DFT results

PBE predicts that the (001) surface plane of cubic columbium carbide (9.0 Å film) has a surface formation energy of 1.41 J m⁻². In the lab, NbC (Fm-3m) shows a mean surface energy of 2.35 J/m². PBE predicts that Be24HfMn [C2/m] has a unit cell dimension a of 8.450 Å, a lattice parameter b of 7.344 Å and a cell length c of 8.393 Å. rVV10 predicts that the (001) surface plane of fcc platinum (6.0 Å film) (remark: doubtful: it includes the strain energy of another functional's geometry) has a surface formation energy of 2.03 J m⁻². Measurements on Pt (Fm-3m) find a mean surface energy of 2.28 J/m² (at the melting point). PBEsol gives rutile-type ruthenia a volume per atom of 10.3 A^3/atom. As measured, it has a volume of 10.45 Å³/atom (diffraction). r2SCAN gives a slab cut parallel to the (10-10) plane of CrTiSb2 (about 14 Å thick, with P for the outermost Sb) (remark: doubtful) a mean density of states in a window of roughly ±0.2 eV centred on EF of 0.463 states/eV per atom, a spin polarization near the Fermi level of -3.72 % and a highest spin moment of any atom of 2.983 μB. LAK gives the (110) surface of AlN [Fm-3m] (21.5 Å film) a calculated Eg^dir of 1.764 eV. Experiment gives AlN (F-43m) a smallest direct gap of 5.93 eV (film, spectroscopic ellipsometry). PBE0 gives the (110) surface plane of ordered Sc0.5In0.5N [P4/mmm] (4.5 Å film) an E_vac − E_VBM of 4.44 eV. PBEsol gives InGaAl3As5 [Cm] a volume per atom of 23.8 A^3/atom. r2SCAN gives NbHf3C4 [R-3m] a mean density of states in a window of roughly ±0.4 eV centred on EF of 0.210 states/eV per atom. r2SCAN predicts that a neutral Ti vacancy in HfTiN [Pmn21] (24-atom cell, from the pure elements) (remark: doubtful: it includes the strain energy of another functional's geometry) has an E_form of 3.80 eV. PBE gives a two-dimensional structure of ordered Zr0.5Ti0.5Se2 (remark: doubtful: it includes the strain energy of another functional's geometry) a mixing energy relative to isostructural TiSe2 and ZrSe2 sheets of 19.52 meV/atom. LDA gives BiSbTe2Se [R3m] a K0 of 45 GPa.